VWS2Se2, sheet | rSCAN | vacuum work function: 5.7 eV
Mg2SiO4 (dimagnesium silicate) (#139), at 2.5 GPa | HSE06@PBE | calculated E_g^dir: 6.098 eV [experimental value: Mg2SiO4 (forsterite, Pnma) at ambient pressure: band gap = 8.7 eV (300 K, normal-incidence specular reflectance)]
Ge3Si3N8 (#174) | PBE | ΔE_f: -0.5 eV per atom
Hf4Nb (P-3m1), at 2 GPa | PBEsol | density of electronic states g(E) within roughly 0.2 eV on either side of the Fermi level: 0.892 states/eV per atom
Sc2GaAlO6 (P-6m2) | PBEsol | elastic stiffness constant C13: 139.2 GPa | elastic stiffness constant C33: 293.2 GPa | elastic stiffness constant C44: 115.3 GPa | Poisson's ratio (Hill): 0.298 | polycrystalline longitudinal sound velocity: 8.547 km/s | v_t (polycrystal): 4.584 km/s
PdCo (#166) | PBE (remark: not the ground state) | mass density: 10.22 g cm⁻³ | average nearest-neighbor distance: 2.646 Å | unit-cell parameter a: 2.691 Å | cell length c: 12.85 Å | average nearest-neighbor distance at the 12-coordinate Pd site: 2.669 Å
EuZn3Sn8 (I41/amd) | PBE+U | magnetization M: 0.0 μB per atom
PbTiN2 (#166), at 4 GPa | LDA | density of electronic states g(E) within roughly 0.2 eV on either side of the Fermi level: 0.131 states/eV per atom
RhNiAs (#129) | LAK | average volume per atom: 14 Å3/atom [experimental value: volume = 13.05 Å³/atom (diffraction)]
beta-quartz GeO2 (P6222) | AM05 | calculated E_g^dir: 3.374 eV [experimental value: GeO2 (rutile, P42/mnm): optical gap = 5.35 eV (direct-allowed transition)]
CuZn4As3 (P-6m2) | rSCAN (remark: doubtful: it includes the strain energy of another functional's geometry) | ΔE_f: 0.1 eV per atom
Li6ZnO4 (P42/nmc), +0.5% biaxial strain in the (001) plane | PBE | unit-cell parameter a: 6.602 Å | cell length c: 4.668 Å | mass density: 2.792 g cm⁻³ | average nearest-neighbor distance: 1.946 Å | minimum first-shell distance around O: 1.916 Å | maximum first-shell O–neighbour separation r_max: 2.126 Å